hexagonal close-packed Ru(0001) slab, film 12.7 angstroms in thickness / r²SCAN+SOC / work function φ: 5.02 eV [experimental value: work function 5.4 eV ((0001) face)]
c-BP(110) slab, film 4.8 angstroms in thickness / revPBE / work function φ: 5.86 eV
PtW(001) slab [Pmma, #51], film 10.0 angstroms in thickness / GGA-PBE / work function φ: 5.14 eV
CsCl-type AlIr(110) slab, film 14.8 angstroms in thickness / GGA-PBE / work function φ: 4.90 eV
Fe3InO4Cl4, 2D sheet / GGA-PBE (remark: not the ground state) / work function φ: 6.44 eV
rutile VO2(100) slab, film 13.6 angstroms in thickness / LDA / work function φ: 6.03 eV [experimental value: VO2 (P21/c): work function 4.81 eV]
Fe2AsI, 2D sheet / LDA (remark: doubtful) / work function φ: 5.31 eV
Pd2Au [Cmcm], (001) surface, 4.0 Å film / GGA-PBEsol / work function φ: 5.34 eV
W2Cr5 [C2/m], (110) surface, 8.0 Å film / GGA-PBEsol (remark: doubtful) / work function φ: 4.49 eV
ZrCrN2(110) slab [P4/mmm, #123], film 8.8 angstroms in thickness / GGA-PBEsol / work function φ: 2.95 eV
Al2Ru(100) slab [I4/mmm, #139], film 7.9 angstroms in thickness / GGA-PBEsol / work function φ: 4.41 eV
orthorhombic PdSi(001) slab, film 12.1 angstroms in thickness / GGA-PBE / work function φ: 4.57 eV
SnTiSe4 [P2/m, #10], 2D sheet, 2-layer / LDA / work function φ: 5.99 eV
GaSe, Zn_Ga defect in a sheet, sublattice concentration 1/18 / GGA-PBE (remark: doubtful) / work function φ: 5.46 eV
YB2, (11-20)-oriented slab, approximately 10 Å thick, with Hf on the outermost Y sites / WC / work function φ: 4.24 eV
RhK2F6, (10-10)-oriented slab, approximately 10 Å thick, with Cs on the outermost K sites / AM05 / work function φ: 4.16 eV
FeCo(010) slab [P21/m, #11], film 5.9 angstroms in thickness / AM05 / work function φ: 4.70 eV
YRu2Si2 [I4/mmm], (100) surface, 4.1 Å film / GGA-PBEsol / work function φ: 4.41 eV
Sn2TiSSe5 [Cm, #8], 2D sheet, number of layers: 1 / LDA (remark: doubtful) / work function φ: 5.89 eV
LiPtSc2(110) slab [Fm-3m, #225], film 9.3 angstroms in thickness / GGA-PBE / work function φ: 3.72 eV
Mo2W(10-10) slab [P-3m1, #164], film 11.5 angstroms in thickness / r²SCAN / work function φ: 4.04 eV
MnFeNi [P3m1], (11-20) surface, 3.6 Å film / GGA-PBEsol (remark: doubtful) / work function φ: 4.55 eV
In3Ni2, (0001)-oriented slab, approximately 11 Å thick, with Al on the outermost In sites / rVV10 / work function φ: 4.46 eV
TaGe2 [P6222], (0001) surface, 4.5 Å film / r²SCAN+rVV10 / work function φ: 4.29 eV
Ag2Li(001) slab [P2/m, #10], film 6.7 angstroms in thickness / optB86b-vdW / work function φ: 4.16 eV
RuCoAl4 [R-3m], (11-20) surface, 6.1 Å film / GGA-PBE / work function φ: 4.40 eV
RhSi [P21/c], (010) surface, 4.6 Å film / GGA-PBE / work function φ: 4.77 eV
ordered PtGe0.5Si0.5(100) slab [Pmma, #51], film 4.9 angstroms in thickness / vdW-DF / work function φ: 4.87 eV
FeBC(10-10) slab [P63mc, #186], film 4.7 angstroms in thickness / GGA-PBEsol (remark: doubtful: the cells may differ in a second way, such as a distortion that only some of them made, so their differences needn't come from the stated change) / work function φ: 4.70 eV
gray As(11-20) slab, film 13.3 angstroms in thickness / GGA-PBE / work function φ: 4.77 eV [experimental value: As (R-3m): work function 3.75 eV (flagged relatively uncertain, photoemission)]
Cu2NI [I-4m2], (100) surface, 3.5 Å film / LDA / work function φ: 5.26 eV
GaAu(010) slab [Pnma, #62], film 7.5 angstroms in thickness / RPBE / work function φ: 4.11 eV